Simulation summary

B1 AgF / PBE+D4 / volume per atom 15.2 Å³/atom; vs expt.: volume 14.89 Å³/atom (diffraction)
CsCl-type CsAu (space group Pm-3m), +2.4% uniaxial strain along [001], other dimensions held / HSE06@PBE / theoretical energy gap 1.25 eV; vs expt.: unstrained CsAu (Pm-3m): optical gap 2.6 eV (optical absorption)
TaNbS<sub>5</sub> (space group Pm, No. 6) / PBEsol (remark: doubtful: it includes the strain energy of another functional's geometry) / E<sub>f</sub> -0.78 eV per atom
CdS (space group F-43m, No. 216), cell parameters taken from CdSe / PBEsol / G<sub>VRH</sub> 19.54 GPa / aggregate Young's modulus Y (VRH) 48.69 GPa / elastic stiffness constant C<sub>11</sub> 48.82 GPa / elastic stiffness constant C<sub>12</sub> 23.54 GPa / elastic stiffness constant C<sub>44</sub> 26.16 GPa; vs expt.: unstrained CdS (P63mc): shear modulus 15 GPa, Young's modulus 45 GPa
MnNbP<sub>2</sub> (space group P-3m1, No. 164) / revPBE / theoretical energy gap 0.00 eV
face-centered cubic Au / PBE / elastic stiffness constant C<sub>44</sub> 35.07 GPa / Poisson's ratio (Voigt–Reuss–Hill average) 0.425 / longitudinal wave velocity of the polycrystalline aggregate 2.970 km s⁻¹ / polycrystalline transverse sound velocity 1.074 km s⁻¹ / Debye temperature Θ<sub>D</sub> from the average sound velocity 137.8 K; vs expt.: C44 42.4 GPa (single crystal, 300 K), Poisson's ratio 0.42 (fcc, as drawn), longitudinal speed of sound 3240 m/s (293 K, hard-drawn), transverse speed of sound 1200 m/s, or 1.2 km/s (293 K, hard drawn), Debye temperature 165 K (compiled low-temperature limit)
Na<sub>2</sub>PdC<sub>2</sub> (space group P-3m1, No. 164), under biaxial strain of +2.4% in the (0001) plane, other dimensions fixed / PBEsol / m<sub>e</sub>* 0.21 m₀
GeSc<sub>2</sub>Se<sub>4</sub>, free-standing 2D crystal, biaxially strained in plane by +1.5% / LDA (remark: doubtful) / vacuum work function 5.38 eV
HfPtS<sub>4</sub>, free-standing 2D crystal / r2SCAN / theoretical direct band gap 1.379 eV
Au3Cu (space group Pm-3m), +1.5% biaxial strain in the (001) plane / PET-OMat-S (machine-learned potential) / volume per atom 16.6 Å³/atom; vs expt.: unstrained Au3Cu (Pm-3m): volume 17.07 Å³/atom (diffraction)
RhCo<sub>4</sub> (space group I4/mmm, No. 139) / MACE-MPA-0 (machine-learned potential) / volume per atom 11.7 Å³/atom
PbSn2SSe2 (space group P-3m1), -3.6% biaxial strain in the (11-20) plane / PBEsol / lattice parameter along the a axis 4.101 Å / c lattice constant 9.885 Å / theoretical density 7.096 g/cm³ / mean nearest-neighbor separation 2.826 Å / shortest bond length from Pb to its first coordination sphere 2.930 Å / distance from Pb to its farthest first-shell neighbor 3.022 Å
CdFeOS (space group R3m) / PET-OMat-S (machine-learned potential) (remark: doubtful: it relaxed to a cell whose proportions differ from the given one's by over 8%; without LO-TO splitting) / maximum zone-center phonon frequency (no LO-TO splitting) 334 cm^-1
ordered PbSn<sub>0.5</sub>Ge<sub>0.5</sub> (space group P-4m2, No. 115), under uniaxial strain of -2% in the [110] direction / PET-OMAD-S (machine-learned potential) / ΔE vs. the undeformed cell 1.035 meV atom⁻¹ / applied uniaxial stress (σ > 0 for tension) -0.486 GPa
Ti3Pt (space group Pm-3n) / PBEsol / density of states within about 0.2 eV of the Fermi energy 1.236 states/eV per atom
B<sub>3</sub>PAsSb (space group P3m1, No. 156) / PBEsol / directionally averaged hole effective mass (harmonic mean) 0.264 m₀